## graphite (C) (space group P6₃/mmc, No. 194), sheet, 1L nanosheet
rev-vdW-DF2 results
remark: doubtful
work function Φ: 4.4 eV
expt.: C (bilayer graphene, P63/mmc): work function = 4.37 eV (few layers, film, 2 layers, 300 K, scanning Kelvin probe microscopy with gold-calibrated tip)

## YGaAl₂O₆ (space group R3, No. 146)
MACE-MPA-0 (machine-learned potential) results
formation energy from the elements: -2.9 eV atom⁻¹

## Hf₂ZrS₃ (space group R32, No. 155)
MACE-MPA-0 (machine-learned potential) results
modulus of rigidity (Hill average): 96.26 GPa
Hill-averaged Young's modulus: 242.6 GPa
maximum phonon frequency at Γ (simulation cell): 288.1 1/cm
energy relative to the composition-weighted average of HfS and ZrS in their P-6m2 forms: -1.647 meV per atom

## ordered GaP₀.₅As₀.₅ (space group Pmn2₁, No. 31), (100) face, film 5.9 angstroms in thickness
MS2 results
ionization potential: 5.7 eV

## LaTaO4 (space group Cmc21), (010) surface, 22.0 Å film
DFT (PBEsol) results
ionization potential: 6.3 eV

## TiZnGa2 (space group P4/mmm), neutral Zn-on-Ti antisite, 32-atom cell
DFT (PBE) results
mean outward relaxation of the nearest neighbours around the defect: -0.013 angstrom
maximum host-atom displacement: 0.086 angstrom

## ordered Ta₀.₇₅Nb₀.₂₅C (space group Pm-3m, No. 221), neutral V_Nb center, relative to the pure elements, supercell of 32 atoms
PET-OMat-S (machine-learned potential) results
defect formation energy: 3.5 eV

## GaAlPSb (space group R3m, No. 160)
DFT (PBE) results
remark: without LO-TO splitting
maximum zone-center phonon frequency (no LO-TO splitting): 362 1/cm

## NbZrO4 (space group P-4m2), In substituting for Nb, under -2.4% of biaxial strain in the (001) plane, 1 in 4
DFT (r2SCAN) results
remark: doubtful
DOS within ~0.4 eV of EF: 0.293 states/eV per atom

## HfTaC₂ (space group P4/mmm, No. 123)
PET-OMAD-S (machine-learned potential) results
remark: without LO-TO splitting
maximum zone-center phonon frequency (no LO-TO splitting): 633 1/cm

## ZnGeCl₆ (space group C2, No. 5)
r2SCAN+D3(BJ) results
mean spacing of neighbouring layers: 5.788 angstrom

## HfS₂, sheet
TPSS results
conduction band minimum below the vacuum level: 5.1 eV

## GeC (space group P-6m2, No. 187), neutral Geᵢ center, 36-atom host supercell, Ge-rich regime
DFT (r2SCAN) results
remark: doubtful: it includes the strain energy of another functional's geometry
defect formation energy: 7.6 eV

## In₃Ga₂AlP₆ (space group Cm, No. 8), Pb_Ga center (site 2 of 2), on 1 of 6 sublattice sites
DFT (PBEsol) results
remark: doubtful
substitution energy E_sub: 1.6 eV

## FeCoNi (space group Imm2, No. 44)
DFT-LDA results
length of lattice vector a: 2.400 angstrom
unit cell dimension b: 3.487 angstrom
lattice parameter c: 7.334 angstrom

## Si₂CGe (space group P3m1, No. 156), (11-20) face, film 3.4 angstroms in thickness
DFT (PBEsol) results
average nearest-neighbor distance: 1.927 angstrom
slab thickness d between the centres of the outermost atoms: 2.884 angstrom
shortest nearest-neighbor distance: 1.772 angstrom

## wurtzite CdSe, Bi_Se center, on 1 of 18 sublattice sites
rSCAN results
total spin moment ms of the cell: 1 μ_B
largest local spin magnetic moment μ_spin: 0.273 μ_B

## RuNi₂Si₆ (space group I4/mmm, No. 139), (100) face, film 5.8 angstroms in thickness
DFT (PBE) results
work function Φ: 4.9 eV

## CuTeBr (space group Fddd, No. 70), sheet, 1L nanosheet
rSCAN results
calculated band gap: 0.9 eV
expt.: bulk CuTeBr (I41/amd): optical gap = 1.4 eV (single crystal, 298 K, spectral reflectance)

## Cd₃HgZnTe₅ (space group R3m, No. 160)
PET-OMAD-S (machine-learned potential) results
elastic stiffness coefficient c44: 12.64 GPa

## HfSn2GeSi2N8 (space group Pm)
GLLB-SC results
remark: doubtful
hole conductivity effective mass (directional harmonic mean): 1.457 m0

## ordered CsI₀.₅Br₀.₅ (space group I4/mmm, No. 139), neutral I_Br center, (001)-oriented, in-plane biaxial strain of -0.8%, supercell size 32 atoms
DFT (PBEsol) results
calculated width of the largest electronic gap close to EF: 4.056 eV
calculated occupied-unoccupied gap: 4.056 eV

## ordered Sn₀.₅Si₀.₅O₂ (space group I4₁/amd, No. 141), (110) face, film 7.0 angstroms in thickness
DFT (PBE) results
conduction band minimum below the vacuum level: 6.2 eV

## SnGe₂S₂Se₃Te, sheet
DFT (PBE) results
ΔE_mix vs. isostructural 2D Sn₃S₂Se₃Te and 2D Ge₃S₂Se₃Te: 11.51 meV per atom